Simulation summary

Crystal; Space group; Theory; Remark; Formation energy [eV atom⁻¹]; expt.
BaLu2As2; I4/mmm, No. 139; PET-MAD-S 1.6 (machine-learned potential); -; -1.1; -
TaNbAl; I4mm, No. 107; rVV10; -; -0.1; -
AgGaSe2O8; C2/m, No. 12; r2SCAN+D4; -; -0.9; -
V4GeTe8; F-43m; DFT-LDA; doubtful: it includes the strain energy of another functional's geometry; -0.3; -
SrLaSi2; Pmc21, No. 26; r2SCAN+SOC; -; -0.6; -
Sr3AsFBr2; P4/mmm, No. 123; DFT (PBEsol); -; -2.1; -
Sr2CuSi; Amm2, No. 38; HSE06 hybrid DFT; doubtful: it includes the strain energy of another functional's geometry; -0.3; -
NiAg4Sn; C2/m, No. 12; r2SCAN+rVV10; -; 0.1; -
CaAgI2Br; C2, No. 5; r2SCAN+D3(BJ); -; -1.5; -
BaCu2Al; R-3m, No. 166; DFT (PBEsol); -; -0.2; -
KNbO3; P4mm; MACE-MPA-0 (machine-learned potential); -; -2.6; KNbO3 (orthorhombic perovskite, Amm2): formation enthalpy = -1336 kJ/mol (powder, 298 K, oxide melt solution calorimetry with thermochemical cycle)
InB4N2As3; R3m, No. 160; DFT (PBEsol); -; 0.1; -
AgCuCo2O4; P-6m2, No. 187; optB86b-vdW; doubtful: it includes the strain energy of another functional's geometry; -1.0; -
In3PSb2; Imm2; r2SCAN+D3(BJ); doubtful: it includes the strain energy of another functional's geometry; -0.2; -
Na2Fe2OTe2; I4/mmm; r2SCAN meta-GGA; -; -0.8; -
Mg3Zn3Se5Te; P3m1, No. 156; AM05; doubtful: it includes the strain energy of another functional's geometry; -0.9; -
ordered ZnS0.6Se0.2Te0.2; R3m, No. 160; r2SCAN+D3(BJ)-ATM; -; -0.8; -
TiPtGa; P63/mmc; optB88-vdW; -; -0.8; -
ilmenite-type MgSnO3; R-3; r2SCAN+D3(BJ); -; -2.4; -
Cd6SeTe5; Pmm2, No. 25; DFT (PBEsol); -; -0.4; -
CuGa3As2Te2; P-4m2, No. 115; DFT-LDA; -; -0.3; -
La2HfO5; Cmcm, No. 63; r2SCAN meta-GGA; -; -3.7; -
ordered ZnIn0.5Al1.5O4; R-3m, No. 166; DFT-LDA; -; -2.8; -
Pd6GeSi2; P-6, No. 174; rSCAN; -; -0.6; -